- trigonal Li₂Ga₂Se₃Te (P3m1): PBE+D3(BJ) V/N 23 Å3/atom
- cubic Li₂AgAl (Fm3̄m): GGA-PBEsol V/N 15 Å3/atom; vs observed: Li2AgAl (F-43m): volume = 16.00 Å³/atom (diffraction)
- monoclinic Fe₂CoCu (P2/m): CHGNet 0.3.0 (machine-learned potential) V/N 11 Å3/atom
- monoclinic TiGe₃Si₂N₈ (Pm): DFT-LDA harmonic mean of the directional hole effective masses 1.161 mₑ
- orthorhombic BiSbSe₂I₂ (Pmn2₁): HSE06@PBE theoretical smallest valence-to-conduction band gap at the same k-point 2.030 eV
- rhombohedral ZnSiN₂ (zinc silicon nitride) (R3m), +0.5% (0001) biaxial strain: MACE-MPA-0 (machine-learned potential) V/N 11 Å3/atom
- tetragonal ScMn₅Sn₂C₂ (I4/mmm): GGA-PBE cell length a 5.704 angstrom, unit cell dimension c 8.600 angstrom, theoretical density 6.896 g cm⁻³, average nearest-neighbor distance ⟨dNN⟩ 2.212 angstrom
- BP (boron phosphide), sheet: HSE06@PBE theoretical VBM–CBM gap 1.4 eV
- GeSe (germanium selenide), sheet: PET-OMAD-S (machine-learned potential) lowest zone-center optical phonon frequency (negative if imaginary) 188.8 1/cm
- cubic Zn₂Ge (Fd3̄m): revPBE electronic density of states near the Fermi level (within about 0.2 eV) 0.353 states/eV per atom
- trigonal NbSSe (P3̄m1): PBE+D3(BJ) stiffness matrix element C33 61.69 GPa, stiffness matrix element C44 20.21 GPa, isotropic Poisson ratio (VRH) 0.225
- trigonal Co₂N₃ (P3̄m1): GGA-PBEsol theoretical density 6.588 g cm⁻³, average nearest-neighbor distance ⟨dNN⟩ 1.650 angstrom, cell length a 2.748 angstrom, unit cell dimension c 6.162 angstrom, mean bond length between the Co site and its 6 nearest neighbours 2.016 angstrom
- monoclinic InScAl₂O₆ (Cm): DFT-LDA me* 0.38 mₑ
- trigonal HgZn₂S₂Se (P3m1): DFT-LDA theoretical VBM–CBM gap 0.5 eV
- monoclinic NaYC₂O₆ (C2), -0.8% uniaxial deformation along [100]: GGA-PBE energy difference ΔE with respect to the unstrained lattice 0.288 meV per atom, σ (uniaxial, tension positive) -0.697 GPa
- hexagonal ZrSiC₂ (P6₃mc): PW91 me* 0.22 mₑ
- monoclinic ordered Mg₀.₅Zn₀.₅O (Cm), +1% (100) biaxial strain: PET-MAD-S 1.6 (machine-learned potential) V/N 12 Å3/atom
- monoclinic WMoS₂Se₂ (Cm), +1.2% [010]/[001] shear strain: GFN1-xTB (tight binding) (remark: doubtful: it relaxed to a cell whose proportions differ from the given one's by over 8%) energy difference ΔE with respect to the unstrained lattice 0.562 meV per atom, tangential stress 0.839 GPa
- trigonal PbSiGe₂ (P3m1), under uniaxial strain of -2.4% in the [11̄00] direction, other dimensions fixed: MACE-MPA-0 (machine-learned potential) energy difference ΔE with respect to the unstrained lattice 4.099 meV per atom, σ (uniaxial, tension positive) -2.114 GPa
- NaInTe2 (I4/mcm): MACE-MPA-0 (machine-learned potential) V/N 32 Å3/atom; vs observed: volume = 31.53 Å³/atom (diffraction)
- rhombohedral Fe₂Co₄CdSi (R3̄m), in the unit cell of Fe₂Co₄ZnSi: GGA-PBEsol largest local magnetic moment (spin contribution) 2.682 μB
- tetragonal YScN₂ (P4/mmm), +1% uniaxial deformation along [110]: GGA-PBEsol V/N 13 Å3/atom
- CdZnS2 (P-4m2), -3% uniaxial strain along [100]: GGA-PBE V/N 23 Å3/atom
- monoclinic SnCO₄ (Cc): GGA-PBE theoretical smallest valence-to-conduction band gap at the same k-point 2.639 eV
- orthorhombic Ni₂OSBr₂ (Pmm2), pressure: 4.5 GPa: r2SCAN+rVV10 electronic density of states near the Fermi level (within about 0.2 eV) 0.356 states/eV per atom, degree of spin polarisation around EF 75.25 %, largest local magnetic moment (spin contribution) 0.953 μB
- orthorhombic ordered Zr₀.₅Ti₀.₅H (Pmmm), +2% uniaxial deformation along [010]: SevenNet-0 (machine-learned potential) V/N 12 Å3/atom
- rhombohedral Cu₂Cd₃P₁₀ (R3m), +0.5% uniaxial deformation along [11̄00]: GGA-PBE V/N 20 Å3/atom
- hexagonal ordered Ge₀.₅Sn₀.₅O₂ (P6₃mc), in the unit cell of GeTiO₄: r2SCAN meta-GGA (remark: without LO-TO splitting) top zone-centre optical mode 1194 1/cm
- PbMg5S3Se3 (Cm), at 8 GPa: GGA-PBEsol V/N 21 Å3/atom
- rock-salt YN (Fm-3m), -1.6% uniaxial strain along [110]: PET-OMat-S+D3(BJ) (machine-learned potential) (remark: without LO-TO splitting) top zone-centre optical mode 215 1/cm
- rhombohedral CrTiC₂ (R3̄m): SevenNet-0 (machine-learned potential) ΔEf -0.4 eV per atom
- Mo2S3Se (P3m1), +0.5% uniaxial strain along [1-100]: HSE06@PBE theoretical smallest valence-to-conduction band gap at the same k-point 1.923 eV